First-principles data

Sn₄TeSe₃ (Pm) by r2SCAN+rVV10 -> Bader partial charge averaged over Sn sites 0.85 e, Bader partial charge averaged over Te sites -0.70 e, Bader partial charge averaged over Se sites -0.90 e
intermetallic Ti₅MoBi₂ (I4/mmm) by r2SCAN -> cell volume per atom 18.4 Å³ per atom
Sr2Ru5Ga9 (I4/mmm) by r2SCAN -> interband part of Im ε(ω) at a photon energy of 0.5 eV 30, interband part of Im ε(ω) at a photon energy of 0.75 eV 29, interband part of Im ε(ω) at a photon energy of 1 eV 23, interband part of Im ε(ω) at a photon energy of 1.25 eV 22, interband part of Im ε(ω) at a photon energy of 1.5 eV 24, interband part of Im ε(ω) at a photon energy of 2 eV 21
Lu₂TiO₅ (lutetium titanium oxide) (Pnma) by r2SCAN -> electron effective mass along [010] 1.7 m_0, c-axis electron effective mass 1.8 m_0
BaCo2GeAs (I4mm) by r2SCAN -> per-atom electron population of the occupied Ge(4p) states 3.3, DOS-weighted average of E − EF over occupied Ge 4p states -2.96 eV, per-atom electron population of the occupied As(4s) states 1.7, DOS-weighted average of E − EF over occupied As 4s states -11.68 eV, per-atom electron population of the occupied As(4p) states 4.1, DOS-weighted average of E − EF over occupied As 4p states -3.91 eV
Sr2CrNbO6 (Fm-3m) by r2SCAN+U -> shear modulus G 112 GPa, E 278 GPa, Poisson's ratio ν 0.24, D_calc 5.63 g/cm3, hydrostatic bulk modulus 180 GPa, universal anisotropic index 0.06
intermetallic Sc₄ZrNi₅ (P4/mmm) by r2SCAN -> cell volume per atom 15.8 Å³ per atom
SrPd2InSn (P21/m) by r2SCAN -> ρλ product along the least favorable axis 21.3 ×10⁻¹⁶ Ω m²
intermetallic PdAg (C2/m) by r2SCAN -> shear modulus G 46.5 GPa, E 126 GPa, Poisson's ratio ν 0.35, D_calc 11.1 g/cm3, hydrostatic bulk modulus 140 GPa, universal anisotropic index 1.1
Ag₈OF₆ (R3̄) by r2SCAN -> interband part of Im ε(ω) at a photon energy of 0.5 eV 2.2, interband part of Im ε(ω) at a photon energy of 0.75 eV 1.8, interband part of Im ε(ω) at a photon energy of 1 eV 2.1, interband part of Im ε(ω) at a photon energy of 1.25 eV 2.4, interband part of Im ε(ω) at a photon energy of 1.5 eV 2.7, interband part of Im ε(ω) at a photon energy of 2 eV 3.2
strontium dinitrate (Fdd2) by r2SCAN -> hydrostatic pressure coefficient of the energy gap -8.0 meV/GPa, calculated band gap volume deformation potential 0.29 eV, calculated dE_g^dir/d ln V 0.30 eV, hydrostatic bulk modulus 35.9 GPa [experiment: Sr(NO3)2 (Pa-3): bulk modulus 33.7 GPa (at 293 K)]
Cs₂LiFe(CN)₆ (Fm3̄m) by r2SCAN -> E_hull 117 meV atom⁻¹, cohesive energy Ec 5.33 eV atom⁻¹, D_calc 2.76 g/cm3
C₁₀H₉CuN₂O₈ (P1̄) by r2SCAN+rVV10 -> formation enthalpy -0.59 eV atom⁻¹
intermetallic NiPd₄Cu (P4/mmm) by r2SCAN -> D_calc 11.1 g/cm3
LaSnGe (lanthanum tin germanide) (Cmcm) by r2SCAN -> reflection dip wavelength λ_dip 470 nm, reflectivity at the dip 44 %
Na₃FeSe₃ (sodium iron selenide) (P2₁/c) by r2SCAN -> total magnetic moment per atom 0.00 Bohr magnetons per atom
Ca3Mg2Ni2As4 (P-3m1) by r2SCAN -> Ni–As nearest-neighbor distance 2.39 Å, Mg–As nearest-neighbor distance 2.55 Å, Ca–As nearest-neighbor distance 3.01 Å, Ca–Ni nearest-neighbor distance 3.13 Å
BaNb₂N₄ (barium niobium nitride) (Cc) by r2SCAN shifted to the HSE06 gap -> refractive index for 589 nm light polarised at an angle of 21° to the a-axis 2.47, index of refraction for b-polarized light (589 nm) 2.60, n at 589 nm along the indicatrix axis 63° from the crystallographic c axis 2.62
CsPaPo3 (Pm-3m) by HSE06 -> calculated band-gap energy 0.62 eV
BaTi₂F₁₁ (barium titanium fluoride) (Ima2) by r2SCAN -> E_hull 84 meV atom⁻¹, cohesive energy Ec 4.99 eV atom⁻¹, D_calc 2.99 g/cm3
SrTeS₃ (P2₁2₁2₁) by r2SCAN+rVV10 -> C11 36.9 GPa, C12 24.1 GPa, C13 17.3 GPa, C22 62.2 GPa, C23 39.6 GPa, C33 74.2 GPa
C₁₀H₁₆Cl₆ (C2/c) by r2SCAN+rVV10 -> shear modulus G 5.7 GPa, E 14.9 GPa, Poisson's ratio ν 0.31, D_calc 1.64 g/cm3, hydrostatic bulk modulus 13.1 GPa, universal anisotropic index 3.0
Sr₂CaGe₂N₂ (P2₁/m) by r2SCAN -> interband part of Im ε(ω) at a photon energy of 0.5 eV 2.8, interband part of Im ε(ω) at a photon energy of 0.75 eV 1.0, interband part of Im ε(ω) at a photon energy of 1 eV 0.11, interband part of Im ε(ω) at a photon energy of 1.25 eV 0.98, interband part of Im ε(ω) at a photon energy of 1.5 eV 1.9, interband part of Im ε(ω) at a photon energy of 2 eV 2.6
C13H13NOS (P21) by r2SCAN+rVV10 shifted to the HSE06 gap -> n at 589 nm along the indicatrix axis 10° from the crystallographic c axis 1.72, index of refraction for b-polarized light (589 nm) 1.95, refractive index (589 nm, nearly ⊥ bc plane) 2.00